| formula | symmetry | system | measured | theory | remark | result |
|---|---|---|---|---|---|---|
| tetragonal Al₄P₂AsSb | I-4 | - | - | HSE06 | - | calculated Eg 1.84 eV |
| Zn7S2Se2Te3 | R3m | - | - | Stillinger-Weber (force field) | - | VRH shear modulus G 35.36 GPa; Hill-averaged Young's modulus 93.66 GPa; single-crystal elastic constant C11 160.3 GPa; single-crystal elastic constant C12 76.35 GPa; single-crystal elastic constant C13 54.81 GPa; single-crystal elastic constant C33 120.9 GPa |
| trigonal HgZn₅S₃Se₃ | P3m1 | - | - | r2SCAN | without LO-TO splitting | highest-frequency Γ mode without LO–TO splitting 331 cm⁻¹ |
| BaLaAu2Sn2 | C2/m | - | - | BEEF-vdW | - | D(E) averaged from about 0.4 eV below to about 0.4 eV above EF 0.493 states/eV per atom |
| tetragonal HfZrMoCu | P4mm | - | - | vdW-DF3-opt2 | - | ΔHf -0.14 eV per atom |
| tetragonal Sr₂LaNi | P4mm | - | - | PBEsol | - | K0 26 GPa |
| rhombohedral Al₄BAs₃Sb₂ | R3m | pressurized to 2 GPa | - | r2SCAN | - | calculated Eg 0.00 eV |
| orthorhombic LiCuZn₂ | Immm | - | - | r2SCAN | - | dimensionless electron–phonon coupling λel-ph 0.348; conduction-electron mean free path at 300 K 17.64 nm |
| rock-salt zirconium monosulfide | - | - | ZrS (P4/nmm): volume 19.88 Å³/atom (diffraction) | rev-vdW-DF2 | - | mean atomic volume 17.7 Å³ per atom |
| orthorhombic RhPt₃ | Pmmm | - | - | r2SCAN | - | dimensionless electron–phonon coupling λel-ph 0.664; conduction-electron mean free path at 300 K 3.735 nm |
| cubic titanium aluminide | Pm-3m | with the lattice vectors of FeAl | - | r2SCAN | - | ⟨dNN⟩ 2.469 Å; average distance from the Ti site to its 8 nearest neighbors 2.469 Å |
| HfWSi | Fmmm | - | - | vdW-DF3-opt2 | - | D(E) averaged from about 0.2 eV below to about 0.2 eV above EF 0.658 states/eV per atom |
| orthorhombic Zn₂Cd₃SSe₄ | Imm2 | +1.5% isotropic strain within the (001) plane | - | M06 | doubtful: the k-mesh, or the interpolation on it, may be too coarse | calculated Eg 2.14 eV |
| 6H-silicon carbide | - | +2% isotropic strain within the (11-20) plane | unstrained SiC (3C (zinc blende), F-43m): highest zone-centre phonon 797.5 cm⁻¹ (292 K, FTIR reflectance) | r2SCAN | without LO-TO splitting | highest-frequency Γ mode without LO–TO splitting 911 cm⁻¹ |
| trigonal Sn₃SSe₅ | P3m1 | - | Sn3SSe5 (alloy, P-3m1): optical gap 1.41 eV (300 K, piezoreflectance) | HSE06+D3(BJ) | - | calculated Eg 1.29 eV |
| monoclinic molybdenum diphosphide | C2/m | pressurized to 6 GPa | MoP2 (C2/m): c = 7.472 Å (X-ray diffraction, on the paper's own axes) | r2SCAN | - | lattice parameter along the a axis 8.402 Å; b-axis length 3.128 Å; c lattice constant 7.432 Å; theoretical density 6.155 g/cc; ⟨dNN⟩ 2.369 Å; minimum distance from P to its nearest neighbors 2.174 Å |
| monoclinic ordered Si₀.₅Ge₀.₁₂₅Sn₀.₃₇₅ | P2 | uniaxially strained by +1.2% along [001] | - | AM05 | - | mean atomic volume 25.7 Å³ per atom |
| rhombohedral TaMo₆ | R-3m | -1% isotropic strain within the (0001) plane | - | PBEsol | - | softest optical mode frequency at q = 0 (negative if unstable) 156.6 cm⁻¹ |
| orthorhombic CaScNi₂Al₄ | Amm2 | with the lattice vectors of YScNi₂Al₄ | - | WC | - | D(E) averaged from about 0.2 eV below to about 0.2 eV above EF 0.523 states/eV per atom |
| Ag2LaPtGa | I4mm | - | - | HSE06 | - | calculated Eg 0.00 eV |
| tetragonal NdOs₂Al₂B | P4/mmm | - | - | HSE06 | - | magnetic moment per atom 0.58 μB/atom |
| tetragonal BaMn₂Sn₂ | I4/mmm | [100], [001] shear strain component = +0.75% | - | MACE-MPA-0 (machine-learned potential) | without LO-TO splitting | highest-frequency Γ mode without LO–TO splitting 167 cm⁻¹ |
| orthorhombic CuGaSeS | I2₁2₁2₁ | - | - | HSE06 | - | theoretical density 4.949 g/cc; ⟨dNN⟩ 2.340 Å; lattice parameter along the a axis 5.476 Å; b-axis length 5.528 Å; c lattice constant 10.83 Å; average distance from S to its 4 nearest neighbors 2.319 Å |
| La2YO3 | P-3m1 | - | - | r2SCAN | without LO-TO splitting | highest-frequency Γ mode without LO–TO splitting 381 cm⁻¹ |